When CaAgSb in Pnma is calculated with r2SCAN, the computed band gap is 0.20 eV. We ran HSE06+D3 on palladium(II) selenate in No. 15 and found that its computed band gap is 3.37 eV. When Mg$_5$ZnN$_4$ in No. 59 is calculated with HSE06, the computed band gap is 2.07 eV. When MgCrFe$_2$B$_4$ in No. 47 is calculated with PBEsol, the computed band gap is 0.00 eV. We ran HSE06 on Rb3Se2S in P-62m and found that its computed band gap is 1.91 eV. When Ba$_2$Zr$_3$S$_8$ in No. 12 is calculated with r2SCAN, the computed band gap is 1.84 eV. We ran an optimally tuned hybrid with spin-orbit coupling on Cu$_2$SiSe$_3$ in No. 9 and found that its computed band gap is 1.61 eV. When Cd$_3$Te$_2$S in No. 9 is calculated with G0W0 with spin-orbit coupling, the computed band gap is 1.52 eV. We ran HSE06 on Cu$_2$HgSiSe$_3$S in No. 8 and found that its computed band gap is 1.08 eV. When Cu2MgSnTe4 in I-4 is calculated with HSE06, the computed band gap is 0.71 eV. When Sr$_4$As$_2$O in No. 139 is calculated with an optimally tuned hybrid with spin-orbit coupling, the computed band gap is 2.12 eV. When chalcopyrite copper indium disulfide is calculated with DD-r²SCANH with spin-orbit coupling, the computed band gap is 1.05 eV. In experiments on it, the band gap is 1.53 eV (chalcopyrite, single crystal, 300 K, spectroscopic ellipsometry). We ran r²SCAN+rVV10 on Zr3Zn3O in Fd-3m and found that its computed band gap is 0.00 eV. We ran HSE06 on Sb3O4Cl in P2/c and found that its computed band gap is 3.81 eV. We ran r2SCAN on Cu$_2$Ge in No. 194 and found that its computed band gap is 0.00 eV. When Zn2PN3 in Cmc21 is calculated with G0W0 with spin-orbit coupling, the computed band gap is 4.42 eV. Experimentally, it has a band gap of 3.7 eV (powder, diffuse reflectance). We ran DD-r²SCANH with spin-orbit coupling on ZnAl$_4$As$_4$Se in No. 160 and found that its computed band gap is 2.29 eV. We ran HSE06 on TlIn$_3$S$_5$ in No. 12 and found that its computed band gap is 2.54 eV. We ran G0W0 with spin-orbit coupling on AgCd$_2$GaS$_4$ in No. 31 and found that its computed band gap is 2.40 eV. In the lab, it shows an optical gap of 2.15 eV (orthorhombic, 300 K). When Ba$_2$MnTe$_3$ in No. 62 is calculated with HSE06, the computed band gap is 2.06 eV. We ran HSE06 on LiCa$_3$OsO$_6$ in No. 167 and found that its computed band gap is 2.71 eV. When SrZn2O3 in Cmc21 is calculated with HSE06, the computed band gap is 3.30 eV. When Y$_3$AuO in No. 62 is calculated with HSE06, the computed band gap is 0.00 eV. We ran r2SCAN on CaCe$_2$N$_3$ in No. 194 and found that its computed band gap is 0.00 eV. When tetragonal strontium bismuth tantalum oxide is calculated with HSE06, the computed band gap is 3.70 eV. In the lab, SrBi2Ta2O9 (Cmc21) shows a band gap of 3.94 eV (photoconductivity). When Cu$_2$Ga$_2$Te$_3$S in No. 42 is calculated with HSE06, the computed band gap is 0.64 eV. We ran r2SCAN on Ti$_3$Co$_3$Ga in No. 63 and found that its computed band gap is 0.00 eV. We ran HSE06 on MgZn$_4$Se$_5$ in No. 82 and found that its computed band gap is 2.65 eV. We ran PBEsol on Sc5MgIn3 in P63/mcm and found that its computed band gap is 0.00 eV. When Ta$_2$Sb$_4$O$_{11}$ in No. 2 is calculated with G0W0 with spin-orbit coupling, the computed band gap is 4.35 eV. When RbBaBr$_3$ in No. 161 is calculated with HSE06, the computed band gap is 5.69 eV. We ran r²SCAN+rVV10 on AgCd2InS4 in Pmn21 and found that its computed band gap is 1.22 eV.